Calculated properties

Crystal & Symmetry & Case & Theory & Maximum local spin moment [μ_B] & experiment \\
\hline
MnPS$_{3}$ (manganese thiophosphate) & C2/m, #12 & +1.8% shear strain between [010] and [100] & PBE & 4.130 & unstrained MnPS3 (monoclinic layered, antiferromagnetic, C2/m): ordered moment = 4.43 μB (for Mn, neutron powder diffraction) \\
double perovskite strontium nickel molybdate & I4/m, #87 & +2% uniaxial strain along [100] & PBEsol & 1.546 & unstrained Sr2NiMoO6 (I4/m): ordered moment = 1.88 μB (for Ni, 20 K, neutron powder diffraction) \\
inverse trirutile Mn$_{2}$TeO$_{6}$ & P4$_{2}$/mnm, #136 & - & PBE+U & 3.940 & - \\
Mn$_{3}$P$_{2}$O$_{8}$ & P2$_{1}$/c, #14 & - & PBE+U & 4.660 & - \\